When HgFe2BaAs2 in #99 is calculated with r2SCAN, the volume is 22.3 Å³/atom.
When TlZn2CuPd6 in #129 is calculated with r2SCAN, the shear modulus is 47 GPa and the Young's modulus is 128 GPa.
When MnReB in #62 is calculated with r2SCAN, the net magnetic moment is 0.77 μB/atom.
When tetragonal MoPr2O6 in #142 is calculated with HSE06, the bulk modulus in HSE06 is 105 GPa, the shear modulus in HSE06 is 48 GPa and the Young's modulus in HSE06 is 126 GPa.
When V2Ti2Li3O8 in #12 is calculated with r2SCAN, the net magnetic moment is 0.00 μB/atom.
When Pb2CsIBr4 in #140 is calculated with r²SCAN+rVV10, the formation energy is -1.25 eV/atom.
When PbTh in #194 is calculated with r2SCAN, the density is 10.33 g/cm³, the cohesive energy is 4.67 eV/atom and the states at Fermi level is 0.609 per eV per atom. Experiment gives PbTh (tetragonal, related to α-ThSi2, I41/amd) a density of 12.51 g/cm³ (X-ray density, X-ray powder diffraction).
We ran HSE06 on HgSr2F6 in #189 and found that its calculated least direct gap is 5.48 eV.
When BiPd4Te7 in P3m1 is calculated with optB86b-vdW, the density is 8.46 g/cm³, the energy above competing phases is 2 meV/atom and the states at Fermi level is 0.34 per eV per atom.
We ran r2SCAN on BeIr4Zr in #123 and found that its density is 17.28 g/cm³, its energy above competing phases is 19 meV/atom, its cohesive energy is 7.04 eV/atom and its states at Fermi level is 0.55 per eV per atom.
We ran PBE on double perovskite YBa2SbO6 and found that its volume is 15.4 Å³/atom.
When CrVB2O6 in #148 is calculated with r²SCAN+U, the formation energy is -2.60 eV/atom.
When FeZn2O3 in #36 is calculated with HSE06, the net magnetic moment is 0.00 μB/atom.
When Tl5Dy3 in #63 is calculated with PBE, the formation energy is -0.29 eV/atom.
When CrMnKBr6 in #7 is calculated with r²SCAN+U, the largest atomic moment is 4.53 μB, the magnetisation is 0.36 T and the lead of parallel spins over the best other order is 16 meV per magnetic atom.
When VCdTlO4 in #1 is calculated with r2SCAN, the density is 5.63 g/cm³, the energy above competing phases is 37 meV/atom and the cohesive energy is 4.61 eV/atom.
We ran AFQMC on cohesion (against r²SCAN) on Be4TeO7 in #216 and found that its correction by AFQMC to the cohesive energy is -0.08 eV per atom.
When NeSrTa2O6 in #123 is calculated with HSE06, the volume is 12.4 Å³/atom.
When CoIBr in #24 is calculated with r²SCAN+U, the volume is 35.2 Å³/atom.
When Ag2SeO4 in Fddd is calculated with HSE06, the formation energy is -0.49 eV/atom. Experiment gives it a formation enthalpy of -420.5 kJ/mol (298 K).
When EuCu2Sb2 in P4/nmm is calculated with r2SCAN, the bulk modulus is 70 GPa.
When CuNaO2 in #123 is calculated with PBE, the density is 4.13 g/cm³, the cohesive energy is 3.46 eV/atom and the states at Fermi level is 0.86 per eV per atom.
We ran r²SCAN with spin-orbit coupling on MgCdTe2 in R3m and found that its overall share of the conduction edge's spins on one axis in r2SCAN is 50 % and its valley splitting of the valence edge in r2SCAN is 0.000 meV.
When Hg2SrBaO4 in #164 is calculated with HSE06, the calculated band gap is 3.97 eV.
We ran rev-vdW-DF2 on LuOCl in #129 and found that its volume is 16.0 Å³/atom.
We ran r2SCAN on LiB in #166 and found that its formation energy is 0.04 eV/atom.
We ran HSE06 on cubic perovskite BaGeO3 in Pm-3m and found that its calculated least direct gap is 1.04 eV.
When CuSrN in #62 is calculated with r2SCAN, the calculated band gap is 0.36 eV.
We ran r²SCAN+rVV10 on PtF4 in #15 (no spin) and found that its formation energy is -1.41 eV/atom. When PtF4 (Fdd2) is measured, the formation enthalpy is -681.2 kJ/mol (at 298 K, by solution calorimetry).
When GdCr2B6 in Immm is calculated with r2SCAN, the density is 6.56 g/cm³, the energy above competing phases is 7 meV/atom, the cohesive energy is 5.89 eV/atom and the states at Fermi level is 0.33 per eV per atom.
We ran r2SCAN on tetragonal scheelite VBiO4 and found that its net magnetic moment is 0.00 μB/atom.
We ran r2SCAN on tellurohauchecornite (Ni9BiTeS8) and found that its formation energy is -0.40 eV/atom.